Within LDA, orthorhombic cobalt monophosphide is found to have a lattice parameter a of 4.963 angstrom, a length of lattice vector b of 3.213 angstrom and a unit-cell parameter c of 5.426 angstrom. As measured, it has a = 5.6 Å (oP8, on the paper's own axes). hexagonal yttrium indium oxide in P6₃cm, no. 185 was studied in RPBE, where its lattice parameter a equals 6.402 angstrom and its unit-cell parameter c equals 12.461 angstrom. In the lab, it shows a = 6.26, c = 12.249 Å (hexagonal YMnO3 type). cubic niobium (Nb) in Im3̄m, no. 229 was studied in vdW-DF3-opt2, where its K_0 equals 179 GPa. Experimentally, it has a bulk modulus of 171 GPa (isothermal, diamond anvil cell XRD). Within PBEsol, Cs2Sb in Pnma is found to have a calculated direct gap E_g^dir of 0.31 eV. Within r2SCAN, hexagonal cesium arsenide (Cs₃As) in P6₃cm, no. 185 is found to have a unit-cell parameter c of 11.252 angstrom. In experiments on it, a = 10.783, c = 11.147 Å (single crystal, 293 K, single-crystal X-ray diffraction). Within BLYP, orthorhombic CsNbB₂O₆ in Pmn2₁, no. 31 is found to have a formation energy of -2.67 eV/atom. TiMn₂ Laves phase was studied in PBEsol, where its unit-cell parameter c equals 7.728 angstrom. Experimentally, TiMn2 (P63/mmc) has a = 4.82, c = 7.915 Å (diffraction). Within revTPSS, zincblende cadmium selenide is found to have a G (polycrystalline average) of 13.9 GPa, an effective isotropic Young modulus Y of 38.1 GPa, a Poisson's ratio of a randomly oriented polycrystal of 0.367, an elastic stiffness coefficient c11 of 58.0 GPa, an elastic stiffness coefficient c12 of 42.4 GPa and an elastic stiffness coefficient c13 of 42.4 GPa. When CdSe (F-43m) is measured, the Young's modulus is 53 GPa (film, on GaSb (211)B substrate, nanoindentation). When CdSe (P63mc) is measured, the shear modulus is 15 GPa (polycrystal, 298 K) and the Poisson's ratio is 0.37. Within revPBE, GaV4S8 in F-43m is found to have an elastic stiffness coefficient c33 of 114 GPa, an elastic stiffness coefficient c44 of 49.7 GPa and an elastic stiffness coefficient c66 of 49.7 GPa. YPtSb in F-43m (on the r2SCAN structure) was studied in B3LYP, where its calculated direct gap E_g^dir equals 0.98 eV. Experiment gives YPtSb (F-43m) a band gap of 0.16 eV (high-temperature resistivity). Within HSE06+D3, tetragonal CsO2 in I4/mmm is found to have a calculated energy gap of 1.94 eV. Within BLYP, rhombohedral nickel orthotellurate (Ni₃TeO₆) in R3, no. 146 is found to have a net magnetization of 0.20 μB per atom. orthorhombic Cs₄Ge(P₂Se₆)₂ in Pca2₁, no. 29 was studied in PBEsol (remark: it relaxed far from the starting structure), where its formation energy equals -0.56 eV/atom. Within r2SCAN0, LaTi2Al20 in Fd-3m is found to have an atomic volume of 17.0 Å³ per atom. Experiment gives LaTi2Al20 (Fd-3m) a volume of 17.52 Å³/atom (298 K, diffraction). orthorhombic barium gadolinium indium telluride Ba₂GdInTe₅ in Cmc2₁, no. 36 was studied in HSEsol, where its calculated direct gap E_g^dir equals 1.31 eV. Sn4As3 in R-3m was studied in PBE0, where its atomic volume equals 25.6 Å³ per atom. In experiments on it, the volume is 24.76 Å³/atom (diffraction). KAl3(SO4)2(OH)6 in R-3m was studied in r2SCAN+rVV10, where its atomic volume equals 9.2 Å³ per atom. Experimentally, it has a volume of 9.42 Å³/atom (diffraction). Within BEEF-vdW, chalcocyanite (copper sulfate) is found to have a calculated direct gap E_g^dir of 0.61 eV. hexagonal V₂CAs in P6₃/mmc, no. 194 was studied in vdW-DF2, where its longitudinal sound velocity equals 6.87 km s⁻¹, its transverse sound velocity equals 3.93 km s⁻¹ and its Debye temperature θ_D equals 554 K. Measurements on it find a Debye temperature of 444 K (211 MAX phase, calorimetric). Within MS2, cubic ruthenium manganese germanide Ru₂MnGe in Fm3̄m, no. 225 is found to have an atomic volume of 13.1 Å³ per atom. Within PBEsol, CaCl2-type CaBr2 in Pnnm is found to have an atomic volume of 31.9 Å³ per atom. In experiments on it, the volume is 32.74 Å³/atom (diffraction). c-zirconium(IV) nitride (geometry optimized with r2SCAN) was studied in TASK, where its calculated direct gap E_g^dir equals 1.30 eV. As measured, Zr3N4 (I-43d) has a band gap of 1.6 eV (cubic Th3P4 type, direct; spectroscopy combined with theory, soft X-ray spectroscopy). monoclinic lithium azide (LiN₃) in C2/m, no. 12 was studied in r2SCAN0, where its calculated direct gap E_g^dir equals 6.70 eV. Within HSE06, orthorhombic MgTe₂O₅ in Pbcn, no. 60 (remark: of the electrons alone, at long wavelengths) is found to have an index of refraction of 1.97 and a birefringence magnitude of 0.107.